First-principles data

Crystal & Symmetry & Case & experiment & Method & Remark & Result \\
\hline
simple cubic bismuth & - & - & - & GGA-PBEsol & - & density of states N(E) averaged over approximately E$_F$ ± 0.2 eV 0.561 states/eV per atom \\
LiAgP2S6 & C2 & -1% biaxial strain in the (010) plane & - & GGA-PBEsol & - & longest Ag bond length in the first coordination shell 2.590 Å; strain component in the direction normal to (010) 1.044 % \\
Ga2GeSiO7 & Cm & - & - & r2SCAN meta-GGA & - & calculated E$_g$ 3.1 eV \\
chromium manganese selenide (CrMn$_2$Se$_3$) & C2/m & - & - & r2SCAN meta-GGA & - & calculated E$_g$ 0.0 eV \\
In2PSb & R-3m & - & - & GGA-PBE & - & density of states N(E) averaged over approximately E$_F$ ± 0.2 eV 0.489 states/eV per atom; average Fermi velocity 7.844 10⁵ m/s \\
hcp iridium & - & - & Ir (Fm-3m): volume = 14.15 Å³/atom (diffraction) & GFN1-xTB (tight binding) & - & atomic volume 15 Å³ per atom \\
zinc manganese silicide (Zn$_2$MnSi) & Fm$\bar{3}$m & at 12 GPa & - & GGA-PBEsol & doubtful & density of states N(E) averaged over approximately E$_F$ ± 0.2 eV 0.822 states/eV per atom; average Fermi velocity 4.261 10⁵ m/s \\
ordered Ga$_{0.75}$Al$_{0.25}$N & P$\bar{4}$3m & -2% biaxial strain in the (001) plane & - & PET-OMat-S (machine-learned potential) & - & E(ε) − E(0) 8.074 meV atom⁻¹; average in-plane stress (tensile positive) -5.749 GPa \\
CrBr$_3$ (chromium tribromide) & - & sheet & - & optB86b-vdW & - & net magnetization 0.8 μB per atom \\
ordered TaW$_{0.5}$Mo$_{0.5}$Si$_4$ & Cmm2 & -3% biaxial strain in the (100) plane & - & GGA-PBE & - & atomic volume 13 Å³ per atom \\
potassium lanthanum zirconium oxide (KLaZr$_2$O$_6$) & Amm2 & - & - & GGA-PBEsol & - & calculated density 5.401 g cm⁻³; ⟨d$_{NN}$⟩ 2.180 Å; unit-cell edge length a 8.306 Å; cell length b 5.790 Å; unit cell dimension c 5.836 Å; Zr-site bond length averaged over the 6 nearest neighbours 2.079 Å \\
TiMoN & I-4m2 & - & - & GGA-PBEsol & - & atomic volume 12 Å³ per atom \\
2H-tungsten diselenide & P6$_3$/mmc & - & band gap = 1.2 eV (2H, bulk, indirect) & GW (G₀W₀@LDA) & doubtful & calculated E$_g$ 1.1 eV \\
copper tin oxide (CuSnO$_2$) & P4mm & - & - & rVV10 & - & atomic volume 16 Å³ per atom \\
Cd2SnSiO6 & R3 & - & - & MACE-MPA-0 (machine-learned potential) & - & formation energy from the elements -1.8 eV atom⁻¹ \\
GaSn intermetallic & P6$_3$/mmc & - & - & GGA-PBE & - & atomic volume 25 Å³ per atom \\
lutetium aluminum niobium oxide (Lu$_4$AlNbO$_{10}$) & Cc & - & - & GGA-PBE & - & atomic volume 14 Å³ per atom \\
ordered GaSe$_{0.75}$S$_{0.25}$ & R3m & - & - & PET-OMat-S+D3(BJ) (machine-learned potential) & - & minimum optical phonon frequency ω$_{min}$ at the Γ point (imaginary modes negative) 19.27 cm⁻¹ \\
Heusler MnCo$_2$Ge & - & - & saturation moment per atom = 1.21 μB (L2_1) & PW91 & - & net magnetization 1.3 μB per atom \\
InAl2N2As & I-4m2 & on the lattice of GaAl2N2As & - & DFT-LDA & - & ⟨d$_{NN}$⟩ 1.991 Å; In-site bond length averaged over the 4 nearest neighbours 2.091 Å \\
RuFe intermetallic & Cmmm & at 16 GPa & - & GGA-PBE & - & net magnetization 1.5 μB per atom \\
Pb2HfTiO6 & P4/mmm & - & - & MACE-MPA-0 (machine-learned potential) & - & K$_0$ 173 GPa \\
MoPt$_2$ intermetallic & Immm & +1.2% biaxial strain in the (001) plane & - & GGA-PBE & - & longest Pt bond length in the first coordination shell 2.839 Å; strain component in the direction normal to (001) -0.760 % \\
CaCo4O8 & R-3m & -1% uniaxial strain along [0001] & - & GGA-PBE & - & net magnetization 0.1 μB per atom \\
cubic hafnium(IV) nitride & I$\bar{4}$3d & -2% biaxial strain in the (111) plane & - & GGA-PBE & - & directional harmonic mean hole mass ⟨1/m$_h$*⟩⁻¹ 0.549 m₀; average in-plane stress (tensile positive) -9.868 GPa \\
α-lanthanum dicarbide & - & - & - & GGA-PBEsol & - & density of states N(E) averaged over approximately E$_F$ ± 0.2 eV 0.332 states/eV per atom; average Fermi velocity 7.460 10⁵ m/s \\
KNaF2 & R-3m & - & - & GGA-PBEsol & - & calculated E$_g$ 6.1 eV \\
HfZr4CN4 & R3m & +1.5% biaxial strain in the (0001) plane & - & optB86b-vdW & - & density of states N(E) averaged over approximately E$_F$ ± 0.2 eV 0.313 states/eV per atom \\
ordered AlP$_{0.5}$As$_{0.5}$ & P$\bar{4}$m2 & - & - & PET-OMAD-S (machine-learned potential) & - & atomic volume 22 Å³ per atom \\
Pb4ZrO6 & R-3c & - & - & SevenNet-l3i5 (machine-learned potential) & - & minimum optical phonon frequency ω$_{min}$ at the Γ point (imaginary modes negative) -129.7 cm⁻¹ \\
ordered In$_{0.25}$Ga$_{0.75}$N & Cm & - & In0.25Ga0.75N (alloy, wurtzite, P63mc): band gap = 2.71 eV (film, spectroscopic ellipsometry) & DFT-LDA & - & calculated minimum direct band gap 0.908 eV \\
NbAl intermetallic & R$\bar{3}$m & - & - & RPBE & - & density of states N(E) averaged over approximately E$_F$ ± 0.2 eV 0.734 states/eV per atom; average Fermi velocity 4.718 10⁵ m/s \\